Computed values

ordered Sn0.25Ge0.25Si0.5O2 [#44] (under uniaxial strain of +1.5% in the [010] direction) was studied in optB88-vdW, where its electron band mass equals 0.28 m₀.
LuTaO4 [#65] was studied in WC, where its volume per atom equals 12.7 Å³/atom. Experimentally, LuTaO4 (P2/c) has a volume of 11.92 Å³/atom (diffraction).
GaB5N5P [#156] was studied in PBE+D3(BJ), where its D(E) averaged from about 0.4 eV below to about 0.4 eV above EF equals 0.260 states/eV per atom.
Within PET-MAD-S 1.6 (machine-learned potential), LiAg3 [#221] is found to have a volume per atom of 16.6 Å³/atom.
Li4GaBSb2 [R-3m] (at 1.5 GPa) was studied in GGA-PBE, where its theoretical band gap Eg equals 0.00 eV.
ordered In0.25Al0.75N [#8] (+1% axial strain along [001] at fixed cross-section) was studied in GGA-PBEsol, where its mean NN distance equals 1.926 Å, its minimum first-shell coordination distance d_min of N equals 1.866 Å and its longest N–neighbour distance in the first coordination sphere equals 2.126 Å.
Within GGA-PBE, NaBr [#194] (P-62m before relaxation) is found to have a Debye temperature from elastic wave velocities of 185.5 K. In experiments on NaBr (NaCl structure, Fm-3m), the Debye temperature is 224 K (298 K, from elastic constants).
Within LAK, MgZnAsCl [P3m1] (remark: doubtful: the cell's symmetry or starting geometry may have kept it from a lower structure) is found to have a volume per atom of 26.9 Å³/atom.
ordered Ge1.5Si1.5N4 [#6] (+1.6% isotropic strain within the (010) plane) was studied in HSE06@PBE, where its theoretical band gap Eg equals 4.52 eV.
Within GGA-PBE, scheelite LaNbO4 (+1% isotropic strain within the (001) plane) is found to have a wavenumber of the lowest-lying optical phonon at the Brillouin zone centre (negative if imaginary) of 96.27 cm^-1.
Within GGA-PBE, LaBiFe2O6 [#155] (opposite spins on successive (0001) layers) is found to have a total magnetic moment per atom of 0.00 Bohr magnetons per atom.
AgMnMoO4 [#74] was studied in r²SCAN, where its total magnetic moment per atom equals 0.86 Bohr magnetons per atom.